DFT results

Al2GaScN4 (space group P-42m, No. 111) (+1.6% biaxial strain in (001), no Poisson relaxation) was studied in PBE, where its calculated smallest valence-to-conduction band gap at the same k-point equals 2.916 eV.
Within LDA, cubic zirconium mononitride is found to have an electronic DOS in a window of about ±0.2 eV centered on the Fermi energy of 0.320 states/eV per atom, an avg. Fermi velocity v_F of 10.51 10⁵ m/s, a G_VRH of 169.3 GPa, a Young's modulus (Voigt–Reuss–Hill average) of 423.7 GPa, an elastic stiffness coefficient c11 of 625.6 GPa and an elastic stiffness coefficient c12 of 113.5 GPa. In experiments on it, the shear modulus is 160 GPa, the Young's modulus is 510 GPa (fcc), the C11 is 471 GPa (rock salt) and the C12 is 88 GPa (rock salt).
Within PBEsol, Ag2Sc2TeSe3 (space group Fmm2) (remark: doubtful) is found to have an average electronic part of the relative permittivity of 8.041 and a directionally averaged long-wavelength refractive index of 2.836.
Within r2SCAN, NbTaScYO8 (space group P2, No. 3) is found to have an electron effective mass m* of 2.25 m_0.
Ti2BiKO6 (space group Pmm2, No. 25) was studied in PBEsol (remark: doubtful), where its harmonic average of the effective mass of holes over crystal directions equals 1.531 m_0.
Within PBE, SnHgPb4S6 (space group P-3m1, No. 164) is found to have an average volume per atom of 26 Å^3/atom.
Within PET-OMat-S+D3(BJ) (machine-learned potential), GaSrGeH (space group P3m1, No. 156) (+2% biaxial strain in (10-10), no Poisson relaxation) is found to have a lowest optical phonon frequency at Γ (imaginary shown as negative) of 113.7 1/cm.
Si6CGe5 (space group P3m1, No. 156) (-0.8% equibiaxial strain in (0001)) was studied in PBE, where its ε_zz (z normal to the (0001) plane) equals 0.313 %.
L12 SnPt3 (space group Pm-3m, No. 221) was studied in MACE-MPA-0 (machine-learned potential), where its G_VRH equals 49.97 GPa, its Young's modulus (Voigt–Reuss–Hill average) equals 138.7 GPa, its elastic stiffness coefficient c11 equals 261.6 GPa, its elastic stiffness coefficient c12 equals 176.9 GPa, its elastic stiffness coefficient c44 equals 55.82 GPa and its Poisson's ratio (Hill) equals 0.387.
Within r2SCAN, Mo3Ti3C2P4 (space group P-3m1, No. 164) is found to have a formation enthalpy of -0.7 eV/atom.
Within rSCAN, ZrBaGe2 (space group Pmn21, No. 31) is found to have a calculated band gap of 0.0 eV.
K5AgS3 (space group P-62m) was studied in PBEsol (remark: doubtful: the cell is unstable against strain in DFT), where its elastic stiffness coefficient c11 equals 31.90 GPa, its elastic stiffness coefficient c12 equals 28.79 GPa, its elastic stiffness coefficient c13 equals 0.20 GPa, its elastic stiffness coefficient c33 equals 27.13 GPa and its elastic stiffness coefficient c44 equals -11.85 GPa.
Sc4N3F3 (space group C2, No. 5) was studied in PBE (remark: doubtful: it includes the strain energy of another functional's geometry), where its formation enthalpy equals -2.5 eV/atom.
Within PBEsol, AlCu2ScO4 (space group P-3m1, No. 164) is found to have an ε(0) of 11.
Within r2SCAN, rock-salt lithium chloride (space group Fm-3m, No. 225) (+2% equibiaxial strain in (001)) (remark: doubtful; without LO-TO splitting) is found to have a maximum zone-center phonon frequency (no LO-TO splitting) of 223 1/cm. When LiCl (Fm-3m) is measured, the highest zone-centre phonon is 201 cm⁻¹ (film, far-infrared transmission).
AlScAs2 (space group P3m1, No. 156) was studied in PET-OMat-S (machine-learned potential) (remark: without LO-TO splitting), where its maximum zone-center phonon frequency (no LO-TO splitting) equals 318 1/cm.
Within LDA, GeC5 (space group P3m1) (-1.2% biaxial strain in the (0001) plane) is found to have an average volume per atom of 7 Å^3/atom.
AgCu5Sn2 (space group Pm) was studied in PET-MAD-S 1.6 (machine-learned potential), where its lowest optical phonon frequency at Γ (imaginary shown as negative) equals 70.12 1/cm.
Within PET-OMat-S (machine-learned potential), Hg7Mo (space group Fm-3m, No. 225) is found to have an incompressibility of 78 GPa.
Within PBE+U, Ni2Lu2O5 (space group Pbam, No. 55) is found to have an average volume per atom of 11 Å^3/atom.
Al5GaP6 (space group P3m1, No. 156) was studied in PBEsol, where its calculated smallest valence-to-conduction band gap at the same k-point equals 1.888 eV.
Within r2SCAN, MnTlRbO4 (space group P1, No. 1) is found to have a net magnetic moment μ of 0.1 μB per atom.
FeAu2Ni (space group P4/mmm) was studied in PET-OMat-S (machine-learned potential) (remark: not the ground state; without LO-TO splitting), where its maximum zone-center phonon frequency (no LO-TO splitting) equals 205 1/cm.
Within PBEsol, PbCl2-type barium chloride (+1.5% biaxial strain in (100), no Poisson relaxation) is found to have a lowest optical phonon frequency at Γ (imaginary shown as negative) of 27.45 1/cm, an average electronic part of the relative permittivity of 3.312 and a directionally averaged long-wavelength refractive index of 1.820. When unstrained BaCl2 (α, Pnma) is measured, the refractive index is 1.736.
Within LDA, manganese(II) selenide (space group P63/mmc, No. 194) (under uniaxial strain of -0.5% in the [0001] direction) is found to have a highest spin moment of any atom of 3.659 μ_B.
Cu2CaP2 (space group I4/mmm, No. 139) was studied in PBEsol, where its lowest optical phonon frequency at Γ (imaginary shown as negative) equals -59.43 1/cm.
cubic sodium selenoantimonate was studied in HSE06+D3(BJ), where its calculated smallest valence-to-conduction band gap at the same k-point equals 1.820 eV.
Within rev-vdW-DF2, ordered WSe1.5Te0.5 (space group P3m1, No. 156) is found to have a calculated smallest valence-to-conduction band gap at the same k-point of 1.128 eV.
ruthenium sesquioxide (space group R-3c, No. 167) was studied in PET-OMat-S (machine-learned potential) (remark: without LO-TO splitting), where its maximum zone-center phonon frequency (no LO-TO splitting) equals 545 1/cm.
SnPb3O4 (space group Imma, No. 74) was studied in rev-vdW-DF2, where its formation enthalpy equals -1.3 eV/atom.
Within PBEsol, InYN2 (space group P4/mmm, No. 123) (-2% equibiaxial strain in (001)) is found to have an average volume per atom of 13 Å^3/atom.
Within PBEsol, ordered In0.5Ga0.5P (space group P3m1, No. 156) (shear strain of +3% between the [11-20] and [1-100] directions) is found to have an avg. NN distance r_NN of 2.401 angstrom, a minimum first-shell distance around P of 2.356 angstrom and a longest P bond length in the first coordination shell of 2.544 angstrom.